Computed values

Compound	Symmetry	Case	Method	Remark	Result	experiment
Hg2SeTe	Amm2	-	PBEsol	doubtful: it includes the strain energy of another functional's geometry	enthalpy of formation -0.06 eV/atom	-
HfPbAg<sub>2</sub>O<sub>4</sub>	P-3m1	-	PBEsol	-	enthalpy of formation -1.25 eV/atom	-
α-AuO<sub>2</sub>F<sub>6</sub>	-	at 1.5 GPa	r²SCAN+D3(BJ)	-	volume 11.9 Å^3/atom	AuO2F6 (P-1) at ambient pressure: volume = 13.06 Å³/atom (diffraction)
LiNaO	F-43m	-	GW (G0W0 from LDA)	-	calculated E<sub>gap</sub> 5.22 eV	-